Simulation summary

| Crystal | Symmetry | expt. | Theory | Cell volume per atom [Å³/atom] |
|---|---|---|---|---|
| Ru1 Sb1 Tc5 | P21/m | - | DFT (r2SCAN) | 16.4 |
| gallium monoselenide | P21/c | GaSe (P63/mmc): volume 24.13 Å³/atom (diffraction) | vdW-DF-cx | 22.5 |